Computed values

| formula | method | formation energy from the elements [eV per atom] | measured |
|---|---|---|---|
| zinc-blende CdSe | r²SCAN+rVV10 | -0.7 | CdSe (P63mc): formation enthalpy -144.4 kJ/mol (298 K, third-law analysis of optical vapour pressures and published emf data) |
| A15 Ti3Ir | LAK | -0.6 | - |